According to EAM (force field), Fe4Pd (I4/mmm) has a bulk modulus K of 173 GPa. According to PBEsol, Nb2TiRe (P2/m) ((001)-plane biaxial strain: -2.4%) has a d_max from Ti to its first coordination shell of 3.227 Å and a strain along the (001) plane normal of 3.019 %. At the WC level, HfZr2N3 (P-6m2) (remark: doubtful: it includes the strain energy of another functional's geometry) shows a ΔH_f of -1.91 eV/atom. At the PBEsol level, Ti4Si3C (Fmmm) shows a calculated band gap of 0.00 eV. At the AM05 level, Ga2LuAlO6 (R3) shows a calculated direct band gap of 3.752 eV. At the PBE level, MoPt2Si3 (Pmc21) shows a calculated band gap of 0.00 eV. At the PBE level, Cs4GaNbBr12 (R-3m) (uniaxial strain ∥ [1-100]: -0.5%) shows an average lateral strain of 0.154 %. Measurements on TiO2 (P42/mnm) find a volume of 10.38 Å³/atom (diffraction). At the PBEsol level, TiO2 (P42/nmc) shows an atomic volume of 9.7 A^3/atom.